Formula  Symmetry  System  Method  Result  measured
hexagonal ZnS  -  started as wurtzite  PBEsol  atomic volume 19 Å³ per atom  volume = 19.81 Å³/atom (diffraction)
ordered Hf0.5Zr0.5N  C2/m  C2/m order with 58% unlike pairs  PBE  lattice parameter a 10.70 Å; lattice parameter b 3.227 Å; length of lattice vector c 11.21 Å; density 10.39 g cm⁻³; average distance from each atom to its closest neighbor 2.266 Å  -